DFT results

crystal; space group; system; theory; remark; result; expt.
Ti4NbN4; No. 87; -; DFT (r2SCAN); -; "elastic stiffness constant C33 461.1 GPa; elastic stiffness constant C44 136.9 GPa; VRH Poisson's ratio 0.254; polycrystalline P-wave velocity 8.929 km s⁻¹; polycrystalline transverse sound velocity 5.128 km s⁻¹; Θ_D (elastic) 770.6 K"; -
K2FeRuO6; No. 160; -1.5% uniaxial strain along [0001], other dimensions held; DFT (PBEsol); -; "electronic density of states near the Fermi level (within about 0.2 eV) 0.351 states/eV per atom; spin polarisation near the Fermi level -24.42 %; largest on-site spin moment 1.142 μB; energy relative to the unstrained structure 0.937 meV per atom; uniaxial stress (tension positive) -1.077 GPa"; -
MgPb3Sn2Te6; No. 156; -; vdW-DF2; -; calculated energy band gap 0.66 eV; -
chromium thiochloride; No. 59; -; hybrid DFT (HSE06); -; largest on-site spin moment 2.830 μB; -
AgCu2MnSe4; No. 42; -; hybrid DFT (HSE06); -; calculated energy band gap 0.00 eV; -
Zr2TiPd2Ni2As4; Pm; -1.5% biaxial strain in the (001) plane; PET-OMat-S+D3(BJ) (machine-learned potential); -; volume 15.9 Å³ per atom; -
YCuS2; No. 62; -; hybrid DFT (HSE06); -; volume 20.9 Å³ per atom; volume = 21.06 Å³/atom (diffraction)
CrPt6Cu; No. 123; P4/mmm order with 33% unlike pairs; DFT (PBEsol); -; "density 18.78 g/cm^3; mean NN distance 2.707 Å"; -
BaSrBi4O8; Cm; -; r2SCAN+D3(BJ); -; effective mass of electrons 0.46 m₀; -
AgIrS2; P-3m1; -; vdW-DF-cx; -; lowest zone-center optical phonon frequency (negative if imaginary) 28.04 cm-1; -
MoCo2Ti; No. 139; -; revTPSS; -; "electronic density of states near the Fermi level (within about 0.2 eV) 1.134 states/eV per atom; average v_F 3.282 10⁵ m/s"; -
Sc4Ag2ZnAl; No. 166; -; DFT (r2SCAN); -; "elastic stiffness constant C33 168.8 GPa; elastic stiffness constant C44 31.99 GPa; VRH Poisson's ratio 0.315; polycrystalline P-wave velocity 5.075 km s⁻¹; polycrystalline transverse sound velocity 2.639 km s⁻¹; Θ_D (elastic) 326.1 K"; -
L10 TiRh; -; +3% uniaxial strain along [001], other dimensions held; DFT (LDA); -; "average v_F 3.579 10⁵ m/s; energy relative to the unstrained structure 11.47 meV per atom; uniaxial stress (tension positive) 8.537 GPa"; -
Ca2In3Cu2; No. 12; -; DFT (r2SCAN); -; electronic density of states near the Fermi level (within about 0.2 eV) 0.406 states/eV per atom; -
CsLiZnTe2; I-4m2; -; DFT (r2SCAN); -; volume 31.6 Å³ per atom; -
Cs2Cu2ZrTe4; C222; -; hybrid DFT (HSE06); -; calculated energy band gap 2.02 eV; -
NbGa12; No. 204; -; DFT (PBEsol); -; volume 17.1 Å³ per atom; -
MnB4; Pnnm; +1.5% uniaxial strain along [001], other dimensions held; v2-sregTM; -; magnetic moment per atom 0.12 μB per atom; -
Mn6NiAl; Pm-3; -; r2SCAN+rVV10; -; volume 14.2 Å³ per atom; -
Ti2TaMoGeSi; Pm; +1.2% shear strain between [001] and [010]; MS0; -; electronic density of states near the Fermi level (within about 0.4 eV) 0.640 states/eV per atom; -
MgTiCuGa; No. 47; -; DFT (r2SCAN); -; volume 15.5 Å³ per atom; -
K2Sn2O5; No. 12; -; DFT (PBEsol); doubtful; hole effective mass (harmonic mean over directions) 4.450 m₀; -
PtCo4Ni3; No. 25; -1% biaxial strain in the (010) plane; PET-OMat-S (machine-learned potential); -; "energy relative to the unstrained structure 1.805 meV per atom; mean in-plane normal stress in the tension-positive convention -2.519 GPa"; -
Ti2MoCu6; No. 191; at 4.5 GPa; DFT (r2SCAN); -; volume 12.6 Å³ per atom; -